At the PET-OMAD-S (machine-learned potential) level, the (11-20) surface of MgCdS2 [P3m1] (6.0 Å film) shows a surface energy of 0.50 J/m².
At the HSE06 level, a (11-20)-cut slab of ordered In0.5Al0.5N (about 8 Å thick (on the ordered crystal's own axes)) shows a calculated minimum vertical band gap of 2.138 eV.
According to PBEsol, cobalt-site silver (Ag_Co) in FeCoPtNi [Pmmm, No. 47] (1 in 8) has a substitutional energy of 0.88 eV.
At the HSE06 level, the (010) surface of orthorhombic vanadia [Pmmn, No. 59] (5.8 Å film) shows a calculated minimum vertical band gap of 3.292 eV. When bulk V2O5 (Pmmn) is measured, the smallest direct gap is 2.3 eV (powder, diffuse reflectance).
At the WC level, the (100) surface of PtAuSn8 [C222] (6.4 Å film) shows a calculated bandgap of 0.00 eV.
According to SevenNet-l3i5 (machine-learned potential), Al5GaPN5 [Cm] has a formation energy from the elements of -1.00 eV per atom.
According to r²SCAN, Ru2FeSn [Fm-3m, No. 225] has a DOS near E_F (about ±0.2 eV) of 0.496 states/eV per atom, a mean Fermi speed of 4.444 10⁵ m/s, a DOS spin polarization near E_F of 20.42 % and a maximum local spin moment of 3.293 μB. Measurements on it find an ordered moment of 3.16 μB (for Fe, 15 K, neutron powder diffraction).
According to PET-OMAD-S (machine-learned potential), Br substituting for Se (next to 3 Pt) in HfPtSe4 [P-3m1] (1 in 16) (remark: doubtful: it includes the strain energy of another functional's geometry) has a substitutional energy of 0.41 eV.
According to PBE+D3(BJ), Sc4COCl4 [P2/m, No. 10] has a DOS near E_F (about ±0.2 eV) of 0.307 states/eV per atom.
According to PBE, a neutral vacant indium site (Va_In) in Cu3In2AlO6 [C2/m, No. 12] (36-atom cell, from the pure elements) (remark: doubtful: it includes the strain energy of another functional's geometry) has a defect formation energy of 4.54 eV.
At the HSEsol level, Ni substituting for Fe in ilmenite TiFeO3 [R-3] (1 in 8) shows a net spin magnetization integrated over the cell of 30 μB and a maximum local spin moment of 3.446 μB.
According to revPBE, a neutral La vacancy in LaAu2 [Imma] (24-atom cell) has a DOS near E_F (about ±0.4 eV) of 0.665 states/eV per atom.
According to PBE, the (110) surface of Ba2PtH6 [Cmce, No. 64] (5.4 Å film) (remark: doubtful: it includes the strain energy of another functional's geometry) has a surface energy of 0.46 J/m².
According to LDA, an atomically thin sheet of ZrSnSe4 [C2/m, No. 12] (1 layer) has an E_vac − E_F of 6.05 eV.
According to PBE+D3(BJ), the (0001) surface of hcp Zn [P63/mmc] (9.9 Å film) has an E_vac − E_F of 4.21 eV. When the (0001) surface of Zn (P63/mmc) is measured, the work function is 4.4 eV (single crystal, (0001) face, photoemission).
At the PBEsol level, a neutral Hf vacancy (site 1 of 4) in Hf4ZrN5 [Cm] (30-atom cell) shows a DOS near E_F (about ±0.4 eV) of 0.303 states/eV per atom.